cubic NbC | optB86b-vdW | average volume per atom 11.2 Å3/atom [experiment: volume 11.16 Å³/atom (diffraction)]
yuanjiangite (SnAu), shear strain of +1.5% between the [0001] and [112̄0] directions | PBE | computed band gap Eg 0.00 eV [experiment: unstrained SnAu (B8_1, P63/mmc): band gap 0 eV (a metal, no gap)]
ReMoC₂Se₂ [P2/m, monoclinic] | LDA | cell parameter a 5.162 Å | unit-cell edge length b 3.061 Å | c-axis length 5.868 Å | D_calc 8.594 g/cm^3 | mean distance to the closest neighbouring atom 2.163 Å | conventional unit cell angle β 104.7 degrees
ScYO₃ [P3m1, trigonal] | r2SCAN | ΔEf -3.80 eV/atom
double perovskite NbScBa₂O₆ | PBE | ΔEf -3.13 eV/atom
ReMoSe₄ [P6̄m2, hexagonal], P = 1 GPa | PBE | DOS near EF (about ±0.2 eV) 0.525 states/eV per atom
CrVBi2 [P-3m1] | PBEsol | ΔEf 0.41 eV/atom
B4SbP3 [P-43m] | HSE06@PBE | computed minimum direct energy gap 1.593 eV
SbAsF6 [Pm] | HSE06+D3(BJ) | computed minimum direct energy gap 6.359 eV
CuRu [Cmmm, orthorhombic] | PBE | DOS near EF (about ±0.2 eV) 1.288 states/eV per atom | average band velocity magnitude at EF 3.521 10⁵ m/s
SnSi₂Ge₃ [P3m1, trigonal], +2% uniaxial strain parallel to [0001] | SevenNet-l3i5 (machine-learned potential) | energy difference ΔE with respect to the unstrained lattice 2.541 meV atom⁻¹ | uniaxial stress σ (positive in tension) 1.673 GPa
ordered W₀.₅Mo₀.₅SSe [Pm, monoclinic] | PBE+D3(BJ) (remark: doubtful) | electron effective mass 0.56 m_e
SnPbSTe [R3m], on the lattice of HgPbSTe | PBE | DOS near EF (about ±0.2 eV) 0.349 states/eV per atom | average band velocity magnitude at EF 3.984 10⁵ m/s
Al4TeSe2S [P3m1] | PBE+D3(BJ) (remark: doubtful) | c-axis length 16.27 Å
bronze-phase TiO₂ | PBEsol | ΔEf -3.16 eV/atom [experiment: TiO2 (phase not stated): formation enthalpy -940 kJ/mol, or -3.25 eV/atom (298 K)]
ordered W₀.₅Mo₀.₅Si₂ [P2, monoclinic], +3% biaxial strain parallel to (001) | PET-OMat-S (machine-learned potential) | energy difference ΔE with respect to the unstrained lattice 23.16 meV atom⁻¹ | average in-plane stress (tensile positive) 8.463 GPa
hexagonal GaTe [P6₃/mmc, hexagonal] | LDA (remark: doubtful) | elastic stiffness coefficient c44 11.15 GPa | VRH Poisson's ratio 0.242
BiNaF₂Br₂ [P4mm, tetragonal], +2% biaxial strain parallel to (001) | PBE (remark: without LO-TO splitting) | maximum zone-center phonon frequency (no LO-TO splitting) 270 cm⁻¹
AlMnAg₂F₇ [Ima2, orthorhombic] | PBE+U | ΔEf -2.67 eV/atom
Si₂GeO₆ [C222, orthorhombic], -2% biaxial strain parallel to (010) | LDA (remark: doubtful) | hole effective mass mh* harmonically averaged over directions 2.787 m_e
AlS, freestanding sheet, with the lattice vectors of GaS | PBEsol | CBM depth below vacuum 4.11 eV
Ti2MoS2Se4 [P3m1] | LAK | DOS near EF (about ±0.2 eV) 0.260 states/eV per atom
TiAs [P6₃/mmc, hexagonal] | PBE | average volume per atom 17.5 Å3/atom
Au2ZnSnSe4 [I-42m] | PBEsol | computed band gap Eg 0.00 eV
ordered Cd₀.₂₅Zn₀.₇₅S₀.₅Se₀.₅ [R3m, rhombohedral], +1.2% biaxial strain parallel to (112̄0) | PBEsol (remark: doubtful) | mean electronic dielectric constant ε∞ 6.916 | directionally averaged long-wavelength refractive index 2.630
MgCaCl₄ [C2/m, monoclinic], C2/m site ordering, fraction of unlike pairs = 50% | PBE+D3(BJ) | mean electronic dielectric constant ε∞ 2.846
VS2, sheet, on the lattice of WS2 | MACE-MPA-0 (machine-learned potential) (remark: without LO-TO splitting) | maximum zone-center phonon frequency (no LO-TO splitting) 372 cm⁻¹
BiAuSe₂ [P3m1, trigonal] | vdW-DF-C09 (remark: doubtful: it includes the strain energy of another functional's geometry) | ΔEf 0.09 eV/atom
hcp Fe, +0.75% biaxial strain parallel to (101̄0) | PBE (remark: doubtful) | DOS near EF (about ±0.2 eV) 1.308 states/eV per atom | average band velocity magnitude at EF 3.538 10⁵ m/s | energy difference ΔE with respect to the unstrained lattice 2.057 meV atom⁻¹ | average in-plane stress (tensile positive) 4.497 GPa
ordered In₀.₄Ga₀.₆P [R3m, rhombohedral] | GFN1-xTB (tight binding) (remark: without LO-TO splitting) | maximum zone-center phonon frequency (no LO-TO splitting) 377 cm⁻¹
GeSi3O8 [C2/m] | r2SCAN | average volume per atom 8.2 Å3/atom
FeMoLa₂Si₂ [P4̄m2, tetragonal] | PBE | DOS near EF (about ±0.2 eV) 1.139 states/eV per atom | spin polarization near EF -23.25 % | largest atomic spin magnetic moment 2.120 μB